SevenNet-l3i5 (machine-learned potential) gives TaNi2Cu in No. 119 a volume of 12.7 Å^3/atom.
r2SCAN+rVV10+SOC gives MgSnS2 in No. 186 a volume of 24.9 Å^3/atom.
MACE-MPA-0 (machine-learned potential) predicts that L12 TiCo3 in No. 221 (-2.4% biaxial strain in the (111) plane) has a volume of 11.3 Å^3/atom. When unstrained TiCo3 (Pm-3m) is measured, the volume is 11.38 Å³/atom (diffraction).
SevenNet-l3i5 (machine-learned potential) gives Nb3Mo3Pt2 in No. 155 a volume of 16.8 Å^3/atom.
HSE06 predicts that alpha-WP2 has a volume of 14.4 Å^3/atom. Measurements on it find a volume of 14.60 Å³/atom (diffraction).
HISS gives Mg3PtCu2 in No. 123 a volume of 15.7 Å^3/atom.
rVV10 predicts that TiZrSeTe3 in No. 156 has a volume of 28.9 Å^3/atom.
PET-MAD-S 1.6 (machine-learned potential) predicts that Sr3Ca5N4F4 in Cm has a volume of 16.9 Å^3/atom.
PET-OMat-S+D3(BJ) (machine-learned potential) predicts that Ba2SrBi2 in No. 164 has a volume of 44.1 Å^3/atom.
BEEF-vdW gives W2IrRh in P4/mmm a volume of 15.2 Å^3/atom.
PBEsol predicts that Rb5AuO2Te in No. 123 has a volume of 33.0 Å^3/atom.
HSE06 predicts that LaAgAu3 in Imm2 has a volume of 21.9 Å^3/atom.
Buckingham (force field) predicts that anatase (TiO2) (+0.75% uniaxial strain along [100]) has a volume of 11.4 Å^3/atom. Experimentally, unstrained TiO2 (I41/amd) has a volume of 12.01 Å³/atom (diffraction).
optB88-vdW gives zinc-blende CdTe in No. 216 a volume of 36.6 Å^3/atom. In experiments on it, the volume is 34.01 Å³/atom (diffraction).
HSE06 predicts that YPd in No. 63 has a volume of 22.5 Å^3/atom.
MS2 predicts that K2Zn2PAs in No. 187 has a volume of 25.2 Å^3/atom.
r2SCAN gives trigonal Cs3Bi2Cl9 a volume of 34.5 Å^3/atom.
HSE06 predicts that Sr2MgAlIn2 in No. 1 has a volume of 29.0 Å^3/atom.
HSE06 gives CaMgAsO4F in No. 15 (at 12 GPa) a volume of 11.0 Å^3/atom. Experimentally, CaMgAsO4F (C2/c) at ambient pressure has a volume of 12.11 Å³/atom (diffraction).
r2SCAN predicts that TiNbAl6 in P4/mmm has a volume of 15.7 Å^3/atom.
r2SCAN predicts that IrCoCuAl3 in No. 99 has a volume of 12.6 Å^3/atom.
r2SCAN gives Ca2SiTe4 in No. 121 a volume of 42.2 Å^3/atom.
HSE06 predicts that Ca3SeC3 in No. 187 (-1.5% uniaxial strain along [0001]) has a volume of 18.8 Å^3/atom.
PBEsol predicts that Li2O in No. 136 (-1.5% uniaxial strain along [100]) has a volume of 9.4 Å^3/atom. When unstrained Li2O (Fm-3m) is measured, the volume is 8.18 Å³/atom (diffraction).
r2SCAN predicts that BaNiF6 in No. 166 (+1% uniaxial strain along [1-100]) has a volume of 13.5 Å^3/atom.
r2SCAN predicts that α-Sn in Fd-3m has a volume of 35.4 Å^3/atom. When Sn (Fd-3m) is measured, the volume is 34.19 Å³/atom (diffraction).
PBEsol predicts that Cs2OsO2F4 in No. 12 (+2.4% uniaxial strain along [001]) has a volume of 18.8 Å^3/atom.
PET-OMat-S (machine-learned potential) gives AgCuCdSnSeS3 in P1 a volume of 24.2 Å^3/atom.
HSEsol predicts that ScMo5 in No. 12 (-1.5% biaxial strain in the (001) plane) has a volume of 15.4 Å^3/atom.
PBEsol gives PdFe8 in No. 139 a volume of 11.6 Å^3/atom.
r2SCAN predicts that ScCo2Sn in Fm-3m has a volume of 14.7 Å^3/atom. In the lab, it shows a volume of 14.81 Å³/atom (diffraction).
SevenNet-l3i5 (machine-learned potential) gives Ca3GaN in Pm-3m a volume of 23.1 Å^3/atom.